Computed values

| crystal | symmetry | case | experimental value | functional | remark | result |
|---|---|---|---|---|---|---|
| FePCl | Pmn2_1 | - | - | PBE | - | formation energy -0.36 eV atom⁻¹ |
| CoFeAs2 | Pmn2_1 | - | - | PW91 | doubtful: it includes the strain energy of another functional's geometry | formation energy -0.29 eV atom⁻¹ |
| rhombohedral AlLaO3 | R-3c | Hf_La defect, 1 out of 8 | - | PBEsol | - | a-axis lattice constant 5.332 Å; cell length c 13.06 Å; average distance from the dopant site to its 12 nearest neighbors 2.605 Å; atomic volume change ΔΩ/Ω_0 -0.671 % |
| WN | P63mc | (10-10) surface, 10.1 Å film | - | PBE | - | mean nearest-neighbour (NN) spacing 1.998 Å; distance between the top and bottom atomic planes of the slab 8.773 Å; smallest interatomic separation 1.963 Å |
| ordered CaTe0.5Se0.5 | P4/mmm | - | - | PBE | - | bulk modulus B 42 GPa |
| AlInCdO4 | R3m | (11-20) facet, 8.3 Å thick film | - | PBE | doubtful: it includes the strain energy of another functional's geometry | surface formation energy 0.87 J/m^2 |
| TiSnSSe3 | Pm | sheet, 2 layers | - | r²SCAN+D3(BJ) | - | mean nearest-neighbour (NN) spacing 2.533 Å; height difference Δz between the highest and lowest atoms 9.230 Å; average layer-to-layer distance 6.124 Å |
| ordered BiSbTe0.5Se2.5 | - | 2D sheet | - | PBE+D3(BJ) | doubtful: it includes the strain energy of another functional's geometry | mixing enthalpy ΔH_mix with respect to BiSbTe3 and BiSbSe3 in the same 2D structure 24.54 meV atom⁻¹ |
| Al5Ti2 | R-3m | neutral V_Al defect (site 3 of 3), titanium-rich, 28 atoms/cell | - | optB88-vdW | doubtful: it includes the strain energy of another functional's geometry | energy of formation 0.36 eV |
| Ti3CN2 | C2/m | (100) facet, 9.0 Å thick film | - | LDA | - | E_vac − E_F 3.91 eV |
| HfSSe | - | neutral V_Hf defect in a sheet, calculated in a cell of 36 atoms | - | WC | doubtful | ionization potential 6.06 eV |
| HfSiC2 | P6_3mc | Sb_Si defect, +0.8% biaxial strain in the (0001) plane (indexed on the ordered cell), 1 in 8 | - | PBEsol | - | ΔE_sub 2.36 eV |
| ordered Al0.25Ga0.75Te | - | 2D sheet | - | r2SCAN | - | E_vac − E_CBM 3.83 eV |
| SnSi5C6 | Cm | - | - | r2SCAN | - | theoretical widest DOS gap near the Fermi level E_F 1.204 eV; theoretical HOMO-LUMO energy gap ΔE_HL 1.204 eV |
| HfNI | - | 2D sheet | - | PBE | - | E_vac − E_CBM 4.06 eV |
| C2AsPTe | - | sheet | - | PBE | - | E_vac − E_F 4.76 eV |
| V2N3 | P-3m1 | (10-10) facet, 9.6 Å thick film | - | r2SCAN | doubtful: it includes the strain energy of another functional's geometry | surface formation energy 2.23 J/m^2 |
| MoTiN2 | P-6m2 | - | - | PBEsol | - | wavenumber of the lowest-lying optical phonon at the Brillouin zone centre (negative if imaginary) 246.1 cm⁻¹ |
| Hf3Si2 | P4/mbm | (100) facet, 10.5 Å thick film | - | LDA | - | theoretical bandgap energy 0.00 eV |
| Ga3AsSb2 | Cmc2_1 | (110) facet, 4.1 Å thick film | - | PBEsol | - | mean nearest-neighbour (NN) spacing 2.474 Å; distance between the top and bottom atomic planes of the slab 3.083 Å; smallest interatomic separation 2.407 Å |
| α-V2O5 | Pmmn | - | smallest direct gap = 2.3 eV (powder, diffuse reflectance) | PBE+U | - | theoretical direct gap E_g,dir 2.636 eV |
| zinc-blende CdTe | F-43m | (110) surface, 4.6 Å film | CdTe (F-43m): electron affinity = 4.4 eV (approximate value) | HSE06@PBE | - | E_vac − E_CBM 3.06 eV |
| YB6 | Pm-3m | - | - | PBEsol | - | electronic DOS in a window of about ±0.4 eV centered on the Fermi energy 0.120 states/eV per atom |
| Ti2HfC3 | P-3m1 | - | - | r2SCAN | - | a-axis lattice constant 3.145 Å; cell length c 7.673 Å |
| GeSi2N4 | I-42d | neutral Ge_Si defect, relative to the pure elements, supercell of 28 atoms | - | MACE-MPA-0 (machine-learned potential) | - | energy of formation 2.48 eV |
| WCu2S2Se2 | Cmm2 | 2D sheet, 2 layers thick | - | optB88-vdW | - | conduction-band effective mass 1.33 mₑ |
| GaInO3 | R3c | - | GaInO3 (β-Ga2O3 type, C2/m): band gap = 3.3 eV (approximate) | revPBE | - | theoretical bandgap energy 1.90 eV |
| ordered Hf0.5Ti0.5C | R-3m | neutral V_Hf defect, calculated in a cell of 28 atoms | - | LDA | - | average outward displacement of the defect's nearest neighbors 0.067 Å; displacement d_max of the most displaced host atom 0.069 Å |
| Fe2TeO6 | P4_2/mnm | neutral V_O defect (site 1 of 2), calculated in a cell of 36 atoms | - | PBE | not the ground state | average outward displacement of the defect's nearest neighbors 0.081 Å; displacement d_max of the most displaced host atom 0.237 Å |
| In3ScO6 | R3 | - | - | PBEsol | - | conduction-band effective mass 0.26 mₑ |
| cubic AlN | F-43m | (110) facet, 9.3 Å thick film | AlN (phase not stated): electron affinity = 1.9 eV (clean surface, approximate) | r2SCAN | - | E_vac − E_CBM 2.80 eV |
| Cd5PbS5Te | Cm | - | - | PET-OMat-S+D3(BJ) (machine-learned potential) | - | mean atomic volume 27.5 Å³/atom |